[PBEsol] ordered Ga0.5Al1.5S3 in #8: formation energy = -0.97 eV atom⁻¹
[PBEsol] YGa2AlN4 in #6, -1.6% biaxial strain in the (001) plane: strain energy Es = 5.491 meV atom⁻¹, mean biaxial stress (tension positive) = -4.165 GPa
[rev-vdW-DF2] MgN2 in #139: atomic volume = 10.1 Å3/atom
[MACE-MPA-0 (machine-learned potential)] rutile NbO2 in P42/mnm: elastic stiffness coefficient c44 = 69.69 GPa, Hill-averaged Poisson ratio = 0.357, polycrystalline longitudinal sound velocity = 7.604 km s⁻¹, transverse elastic wave velocity in the polycrystal = 3.584 km s⁻¹, elastic Debye temperature θD = 521.3 K; vs measured: NbO2 (low-temperature phase (distorted rutile), I41/a): Debye temperature = 596 K (from elastic constants); NbO2 (tetragonal, I41/a): Poisson's ratio = 0.319 (296 K, Hill average from single-crystal constants, ultrasonic pulse), longitudinal speed of sound = 7.832 km/s (296 K, Hill average from single-crystal constants, ultrasonic pulse), transverse speed of sound = 4.041 km/s (296 K, Hill average from single-crystal constants, ultrasonic pulse)
[LDA] rock salt ZnO, +1% biaxial strain in the (111) plane: atomic volume = 9.5 Å3/atom; vs measured: unstrained ZnO (P63mc): volume = 11.90 Å³/atom (293 K, diffraction)
[PBE] ordered TlCl0.5I0.5, 2D sheet, +3% biaxial strain in its plane (remark: doubtful): ionization potential (IP) = 5.35 eV
[PBEsol] Sn2S3Se, sheet, +3% biaxial strain in its plane: mean NN distance = 2.620 Å, z_max − z_min of the atomic positions = 3.016 Å, minimum distance from Se to its nearest neighbors = 2.710 Å, longest Se–neighbour distance in the first coordination sphere = 2.716 Å
[PBEsol0] PbSrTi2O6 in Pmm2, on the lattice of BaSrTi2O6: computed lowest direct band-gap energy E_dir = 4.245 eV
[LDA+U] H2Sb2TiO6 in P-3m1, on the lattice of H2Sb2ZrO6: me* = 0.53 m0
[PBE] Pb2TiSnO6 in #225, -1% uniaxial strain along [110]: crystallographic density Dx = 8.494 g cm⁻³, mean NN distance = 2.145 Å, minimum distance from Pb to its nearest neighbors = 2.789 Å, longest Pb–neighbour distance in the first coordination sphere = 2.936 Å, ⟨ε⊥⟩ = 0.405 %
[r2SCAN] RuCo3Si8 in R-3m, at 2 GPa: length of lattice vector a = 3.742 Å, c lattice constant = 38.41 Å, crystallographic density Dx = 5.375 g cm⁻³, mean NN distance = 2.283 Å, minimum distance from Si to its nearest neighbors = 2.228 Å, longest Si–neighbour distance in the first coordination sphere = 2.680 Å
[PBEsol] TaAl2 in #180, at 8 GPa: atomic volume = 15.6 Å3/atom